Computed values

Calculations on a (112̄0)-oriented Ca₂GeO₄ surface (P3̄m1) with r2SCAN yield an IP of 4.20 eV. With r2SCAN+U, we obtain for Mg5O2(AsO4)2 (P-1) a bulk elastic modulus of 63 GPa. With Boltzmann equation in the hybrid HSE06, we obtain for VTa₄CaO₁₂ (P1) (temperature: 300) (remark: without scattering by spins) an average lattice thermal conductivity at room temperature from the Boltzmann transport equation (HSE06) of 3.56 W/(m K), a lattice contribution to the thermal conductivity at room temperature, minimized over direction (Boltzmann equation, HSE06 hybrid functional) of 2.79 W/(m K) and an anisotropy factor κ_lat(max)/κ_lat(min) at room temperature from the BTE with the HSE06 hybrid functional of 1.52. With r2SCAN+rVV10, we obtain for half-Heusler PdErSb an average volume per atom of 22.8 Å3/atom. With phonons alone in r2SCAN, at 300 K, we obtain for In₄Ag₂Sc (P4/mmm) an electronic mean free path ℓ at room temperature from r²SCAN, with any spin–orbit coupling correction included of 10.6 nm and a resistivity due to electron-phonon scattering at room temperature of 16.91 μΩ cm. Calculations on NbTe5 (Cmcm) with r2SCAN, from the optical spectrum yield a plasma frequency of the conduction electrons of 3.48 eV. With HSE06, we obtain for GaHgSbTe (R3m) (remark: without spin-orbit coupling) a theoretical electronic band gap of 0.23 eV. With r2SCAN+rVV10, we obtain for a (101)-oriented Ga₃CuAs₂Te₂ surface (C2) an IP of 5.06 eV. With r2SCAN, harmonic, we obtain for Tl6WO12 (R-3) a frequency of the lowest-lying optic mode at the Brillouin-zone centre (r²SCAN, imaginary taken as negative) of -22 1/cm, a highest zone-centre mode frequency from r²SCAN, neglecting LO–TO splitting of 797 1/cm, a lowest wavenumber of the cell-doubling phonons calculated with r2SCAN (negative if imaginary) of -47 1/cm, a phonon ω_min (r2SCAN, negative if imaginary, else 0) of -47 1/cm and an ω_max (r2SCAN) of 798 1/cm. With r2SCAN+rVV10, we obtain for a (011̄3)-oriented SbTe₂ surface (P3̄m1) a surface energy σ of 0.26 J/m^2. Calculations on the (120) surface of MgZn4Te5 (I-4) with r2SCAN+rVV10 yield an IP of 5.53 eV. With r2SCAN, we obtain for UNiZn (P-62m) a solar absorption efficiency of a flat surface of 39 %, a visible light transmission (VLT) at 200 nm film thickness of 0.00 %, a quasi-static Q_LSPR (−ε1/ε2) at 555 nm of 0.07 and a spectral reflectance at 555 nm of 57 %. With r2SCAN+D4, we obtain for a (011)-oriented GeTe surface (Pnma) a surface energy σ of 0.30 J/m^2. With r2SCAN, we obtain for TaSc₂C₂ (C2/c) a modulus of elasticity in shear of 114 GPa and a Young's modulus of 272 GPa. With r2SCAN, we obtain for ordered TiGe₀.₅Si₁.₅ (Pmmn) a formation energy from the elements of -0.50 eV/atom. Measurements on KAg2SbS4 (I-42m) find a volume of 25.01 Å³/atom (diffraction). With r2SCAN, we obtain for KAg2SbS4 (I222) (no spin) an average volume per atom of 25.6 Å3/atom.